Calculations on bowieite (Rh2S3) (geometry optimized with r2SCAN) with DD-r2SCANH with spin-orbit coupling yield a calculated bandgap of 0.73 eV. Experiment gives it a band gap of 0.8 eV (orthorhombic, thermal gap).
With r2SCANh, we obtain for Ba3Bi2TeO9 (space group No. 165) (geometry optimized with r2SCAN) a calculated bandgap of 3.18 eV.
Calculations on CsIO3 (space group No. 160) with DFT (PBEsol) yield a calculated bandgap of 2.76 eV. As measured, it has a band gap of 4.2 eV (powder).
With B3LYP, we obtain for BiPS4 (space group No. 73) a calculated bandgap of 2.98 eV.
With HSE06 with spin-orbit coupling, we obtain for BaCuSF (space group No. 129) (geometry optimized with r2SCAN) a calculated bandgap of 2.76 eV. In the lab, it shows a band gap of 3.2 eV (298 K, bulk sample, undoped).
With G₀W₀@r2SCAN, plus r2SCAN's shift by spin-orbit coupling, we obtain for K3Nb2AsSe11 (space group No. 9) (geometry: r2SCAN-rVV10) a calculated bandgap of 2.23 eV.
With r2SCAN0, we obtain for K2EuSiSe5 (space group P21/c) (on the r2SCAN+rVV10 structure) a calculated bandgap of 2.90 eV. Experimentally, it has a band gap of 2.0 eV (monoclinic).
Calculations on wittichenite (BiCu3S3) with r2SCAN0 yield a calculated bandgap of 2.63 eV. When it is measured, the band gap is 1.2 eV (wittichenite).